{"formula": "monoclinic As₂STe₂", "sg": "C2/m", "case": "(010) surface plane, 7.7 Å thick film", "xc": "HSE06@PBE", "computed bandgap [eV]": 1.35}
{"formula": "TaSi4C5", "sg": "P3m1", "case": "neutral C-on-Si antisite (site 3 of 4), 40-atom cell", "xc": "GFN1-xTB (tight binding)", "density of states N(E) averaged over approximately EF ± 0.4 eV [states/eV per atom]": 0.252}
{"formula": "orthorhombic BN", "sg": "Fmm2", "case": "sheet, 2-layer-thick film", "xc": "HSE06@PBE", "conduction band minimum below the vacuum level [eV]": 1.15, "experiment": "BN (cubic, F-43m): electron affinity = -0.3 eV"}
{"formula": "Br₄PdPt", "case": "sheet", "xc": "DFT (PBEsol)", "remark": "doubtful", "ionization potential (IP) [eV]": 5.96}
{"formula": "delta′-NbN", "sg": "P63/mmc", "case": "neutral N interstitial, 36-atom cell", "xc": "DFT (PBEsol)", "density of states N(E) averaged over approximately EF ± 0.4 eV [states/eV per atom]": 0.207}
{"formula": "rhombohedral ordered PbS₀.₇₅Se₀.₂₅", "sg": "R3̄m", "case": "(112̄0) surface plane, 10.5 Å thick film", "xc": "DFT (PBEsol)", "surface energy σ [J/m2]": 0.53}
{"formula": "rock-salt ClCs", "sg": "Fm3̄m", "case": "(110) surface plane, 7.3 Å thick film", "xc": "DFT-LDA", "remark": "doubtful: it includes the strain energy of another functional's geometry", "surface energy σ [J/m2]": 0.27}
{"formula": "antiperovskite Ca3SnO", "sg": "Pm-3m", "case": "neutral Sn vacancy, 35-atom cell, from the pure elements", "xc": "DFT (PBE)", "remark": "doubtful: it includes the strain energy of another functional's geometry", "ΔEf [eV]": 4.01}
{"formula": "rhombohedral ordered Sn₀.₅Ge₀.₅Te", "sg": "R3m", "case": "C_Ge center (site 1 of 2), 1-in-8 replacement", "xc": "HSE06 hybrid DFT", "computed width of the largest electronic gap close to EF [eV]": 0.344, "computed highest occupied to lowest unoccupied eigenvalue gap [eV]": 0.344}
{"formula": "rock-salt NZr", "sg": "Fm3̄m", "case": "(110) surface plane, 6.5 Å thick film", "xc": "DFT (PBE)", "density of states N(E) averaged over approximately EF ± 0.2 eV [states/eV per atom]": 0.494}
{"formula": "Al₂H₂O₃S", "case": "sheet", "xc": "r2SCAN+D3(BJ)-ATM", "remark": "doubtful", "conduction band minimum below the vacuum level [eV]": 0.77}
{"formula": "β-BFe", "xc": "DFT (PBE)", "density of states N(E) averaged over approximately EF ± 0.2 eV [states/eV per atom]": 0.793, "spin polarisation in the vicinity of the Fermi level [%]": -70.89, "highest spin magnetic moment among all atomic sites [μ_B]": 1.245, "experiment": "ordered moment = 1.1 μB (for Fe, 4 K, magnetisation)"}